Mg4PdPt in I4/mcm; PBE; formation enthalpy: -0.59 eV/atom
NaGeAsO5 in C2/c; r2SCAN, harmonic; lowest optical phonon frequency ω_opt(Γ) in r2SCAN (< 0 if imaginary): 96 cm-1; highest Γ-point phonon frequency without LO-TO splitting (r2SCAN): 891 cm-1; lowest cell-doubling phonon frequency (r2SCAN, negative if imaginary): 69 cm-1; r2SCAN imaginary soft-mode frequency (most negative value, 0 if none): 0 cm-1; upper limit of the r2SCAN phonon spectrum: 899 cm-1; average phonon frequency ⟨ω⟩ calculated with r2SCAN: 410 cm-1
CuCr2TeSe2Cl in P41; r2SCAN; largest atomic magnetic moment: 3.00 μ_B; net magnetization: 0.46 T; E(lowest non-FM order) − E(FM): 23 meV per magnetic atom
ErPdIn in P-62m; PBE; mass per unit volume: 9.91 g/cm^3; ΔE vs. competing phases: -36 meV per atom; DOS(EF): 0.79 per eV per atom
DyRh3PtPb in R3m; r2SCAN; mass per unit volume: 13.68 g/cm^3; ΔE vs. competing phases: 31 meV per atom; DOS(EF): 0.47 per eV per atom
BaCoH7 in Imm2; r2SCAN; net magnetic moment μ: 0.00 μ_B/atom
NaFe2OCl5 in P1; r2SCAN+U; average volume per atom: 24.4 Å^3/atom
Mg3N2 in P-3m1; HSE06; calculated bandgap energy: 2.85 eV [experiment: Mg3N2 (anti-bixbyite, Ia-3): band gap 2.8 eV]
beta-ZrSi, compare: elements; PBEsol; volume calculated with the PBEsol functional: 17.24 Å^3/atom; PBEsol formation enthalpy ΔHf at 0 K: -1.028 eV/atom [experiment: volume 17.49 Å³/atom (diffraction); ZrSi (phase not stated): formation enthalpy -155 kJ/mol (298 K)]
ordered Ga0.5Al0.5BO3 in R32; HSE06; net magnetic moment μ: 0.00 μ_B/atom
NiCoO2 in P4/mmm; r2SCAN; average volume per atom: 9.2 Å^3/atom
Sr2MgMn2As2O2 in I4/mmm; r2SCAN; mass per unit volume: 5.12 g/cm^3; ΔE vs. competing phases: -8 meV per atom; cohesive energy: 4.42 eV/atom
hexagonal antiperovskite Cs3AuO in P63/mmc; PBE; formation enthalpy: -0.76 eV/atom
LaSmAsTe in P21/m; PBE (remark: 4f levels left out); calculated bandgap energy: 0.00 eV
K2PdBr4 in P4/mmm; r2SCAN+rVV10; calculated Eg (direct): 1.36 eV [experiment: optical gap 1.82 eV (single crystal, 8 K, optical absorption)]
RuReBr2Cl4 in C2/m; r2SCAN; mass per unit volume: 4.51 g/cm^3; ΔE vs. competing phases: 62 meV per atom; cohesive energy: 3.36 eV/atom